| Crystal | Space group | Case | Functional | Remark | Result | expt. |
|---|---|---|---|---|---|---|
| Al5AsSb4 | Cm | - | r²SCAN | - | calculated Eg (direct) 1.653 eV | - |
| AlBN2 | P-4m2 | at 2 GPa | TASK | - | calculated Eg (direct) 4.283 eV | - |
| LaInSe3 | P21/m, #11 | - | DD-RSH-CAM | - | calculated Eg (direct) 2.105 eV | - |
| MgAu2SnTe4 | I-4, #82 | - | HSE06 | - | calculated Eg (direct) 0.340 eV; mh* (harmonic average over directions) 0.110 mₑ | - |
| ordered Mo0.75W0.25O3 | P1, #1 | -1.5% biaxial strain in the (001) plane | r²SCAN | - | calculated Eg (direct) 2.159 eV | - |
| Sb2SO6 | C2/c, #15 | -1.5% biaxial strain in the (010) plane | HSE06 | - | calculated Eg (direct) 4.502 eV | - |
| Be4SO7 | F-43m | - | PBEsol+D3 | - | calculated Eg (direct) 0.539 eV | - |
| Pd3PtAg2S6 | P-3m1, #164 | at 4 GPa | HSE06 | - | calculated Eg (direct) 1.313 eV | - |
| KNa2LaI6 | R3 | +1.5% biaxial strain in the (0001) plane, other dimensions held | PBE0 | - | calculated Eg (direct) 5.349 eV | - |
| CuInSe2 | P3m1 | - | r2SCAN0 | - | calculated Eg (direct) 0.400 eV | CuInSe2 (chalcopyrite, I-42d): band gap 1.02 eV (approximate) |
| ordered In0.8Ga0.2As0.8Sb0.2 | I-4m2, #119 | +1.5% biaxial strain in the (001) plane | PBE0 | - | calculated Eg (direct) 0.487 eV | - |
| ordered Ge0.125Si0.875 | P3m1, #156 | -1% biaxial strain in the (10-10) plane | OFR2 | - | calculated Eg (direct) 0.925 eV | - |
| Hf2PbGeO8 | Cmm2 | - | HSE03 | - | calculated Eg (direct) 2.646 eV | - |
| AlTaO4 | C2/m | on the lattice of GaTaO4 | DSH | - | calculated Eg (direct) 7.622 eV | - |
| MgZnPb2Br8 | C2/m | -4.5% uniaxial strain along [010], other dimensions held | HSE06+D3(BJ) | - | calculated Eg (direct) 3.557 eV; elastic strain energy 9.527 meV per atom; σ (uniaxial, tension positive) -2.437 GPa | - |
| ordered Mg0.875Zn0.125O | Cmmm, #65 | - | HSE06 | - | calculated Eg (direct) 5.965 eV | - |
| Cd2C3 | C2/m, #12 | on the lattice of Mg2C3 | r²SCAN | doubtful: the gap is so narrow that the bands may be crossed or inverted | calculated Eg (direct) 1.536 eV | - |
| RbMg2BO3Br2 | R32, #155 | - | HSE06 | - | calculated Eg (direct) 5.756 eV | - |
| NbTe2Br2 | P-1, #2 | - | M06-HF | - | calculated Eg (direct) 6.008 eV | - |
| KMgBi | P4/nmm, #129 | at 4 GPa | GGA-PBEsol | - | calculated Eg (direct) 0.885 eV | KMgBi (P4/nmm) at ambient pressure: band gap 0.02 eV (single crystal, 5.2 K, scanning tunnelling spectroscopy) |
| scheelite strontium tungstate | - | +0.8% uniaxial strain along [110] | SCAN0 | - | calculated Eg (direct) 7.089 eV | - |
| CN | Pnnm | -0.5% uniaxial strain along [010] | HSE06 | - | calculated Eg (direct) 6.123 eV; elastic strain energy 0.241 meV per atom; σ (uniaxial, tension positive) -2.555 GPa | - |
| YWN3 | R3c, #161 | at 2.5 GPa | DSH+SOC | - | calculated Eg (direct) 2.362 eV | - |
| barium thiosilicate | Ama2, #40 | on the lattice of Sr2SiS4 | HSE06 | - | calculated Eg (direct) 4.128 eV | - |